Calculated properties

In3Ga2As3Sb2 in Imm2, No. 44 / r2SCAN meta-GGA / longest distance from Ga to its first shell of neighbours 2.646 Å
Y6Ga2N in Fm-3m, No. 225 / WC / density of states within about 0.2 eV of the Fermi level 0.686 states/eV per atom
MnFePt6Ni in Fmm2 / GGA-PBEsol / net magnetic moment 0.98 μB per atom
Rb2HfClBr5 in I4mm, No. 107 / PET-MAD-S 1.6 (machine-learned potential) / formation energy -2.05 eV per atom
C15 ZrFe2 in Fd-3m, -1.5% biaxial strain in the (001) plane / GGA-PBEsol / net magnetic moment 0.94 μB per atom [lab value: ZrFe2 (Fd-3m): net moment = 1.15 μB/atom (at 4.2 K, from the saturation magnetisation, on a single crystal)]
InGeBi in Cm, No. 8, constrained to the InGeSb lattice / r2SCAN meta-GGA / bulk modulus 63 GPa
La2PdCuO6 in R-3, +3% biaxial strain in the (0001) plane, other dimensions held / mBEEF / calculated band gap 0.00 eV
Mn3Co4Pt in P-4m2, No. 115 / MN15-L (remark: doubtful) / density of states within about 0.2 eV of the Fermi level 0.643 states/eV per atom / spin polarisation near the Fermi level -46.05 % / largest spin moment on one atom 4.074 μB
CsGeSb in P63mc, No. 186, constrained to the CsSnSb lattice / r2SCAN meta-GGA / mean distance to the nearest neighbour 3.224 Å / mean distance from the Ge site to its 3 nearest neighbours 2.881 Å
Hg4SSeTe2 in P1 / GGA-PBEsol / formation energy -0.15 eV per atom
chalcopyrite AgAlSe2, -1.6% [110] uniaxial strain / HSE06 hybrid DFT / calculated band gap 2.36 eV [lab value: unstrained AgAlSe2 (I-42d): band gap = 2.55 eV]
Ta15Ru in Pm-3m, No. 221 / SCAN+rVV10 / density of states within about 0.4 eV of the Fermi level 1.149 states/eV per atom